Computed values

Crystal & Space group & System & measured & Method & Remark & Result \\
\hline
Ag2SiTe3 & C2/c & - & - & PET-OMat-S (machine-learned potential) & - & V/N 32.7 Å^3/atom \\
LiTiRhGe & F-43m & - & - & DFT (PBEsol) & - & effective mass of electrons 0.78 mₑ \\
FeTe (ferrous telluride) & P6_3/mmc & - & volume = 17.67 Å³/atom (diffraction) & DFT (PBEsol) & - & V/N 17.3 Å^3/atom \\
BaCd2AgSi & I4mm & - & - & SOGGA & - & electronic DOS in a window of about ±0.2 eV centered on the Fermi energy 0.364 states/eV per atom \\
Ba2MgCrO6 & Fm-3m & - & - & r2SCAN meta-GGA & - & formation energy -2.58 eV atom⁻¹ \\
K2Se (dipotassium selenide) & Pnma & - & K2Se (Fm-3m): volume = 37.69 Å³/atom (diffraction) & PET-OMat-S+D3(BJ) (machine-learned potential) & - & V/N 32.9 Å^3/atom \\
LiHfIrGe & F-43m & strained +4.5% in shear between [001] and [110] & - & WC & - & calculated smallest direct gap 1.235 eV \\
AlB2P2Sb & P3m1 & on the lattice of GaB2P2Sb & - & HSE06 hybrid DFT & - & calculated bandgap energy 1.05 eV \\
MgBeZn2S4 & P3m1 & - & - & DFT (PBEsol) & - & hole effective mass (harmonic mean over directions) 0.569 mₑ; G_Hill 30.04 GPa; E_Hill 79.46 GPa; elastic constant C11 114.8 GPa; elastic constant C12 54.42 GPa \\
CoNiZnSi & F-43m & - & - & HSE06 hybrid DFT & doubtful & V/N 11.4 Å^3/atom \\
AlGa3Te4 & Pm-3m & - & - & PET-MAD-S 1.6 (machine-learned potential) & - & G_Hill 31.89 GPa; E_Hill 80.43 GPa; ω_max(Γ) of the simulation cell 158.1 cm^-1; ΔH_mix relative to GaTe (Fm-3m) and AlTe (Fm-3m) -5.147 meV atom⁻¹; Hill-averaged Poisson ratio 0.261; polycrystalline longitudinal sound velocity 3.987 km s⁻¹ \\
RuNO2F6 & Cmmm & at 1.5 GPa & - & HSE06+D3(BJ) & - & V/N 12.6 Å^3/atom \\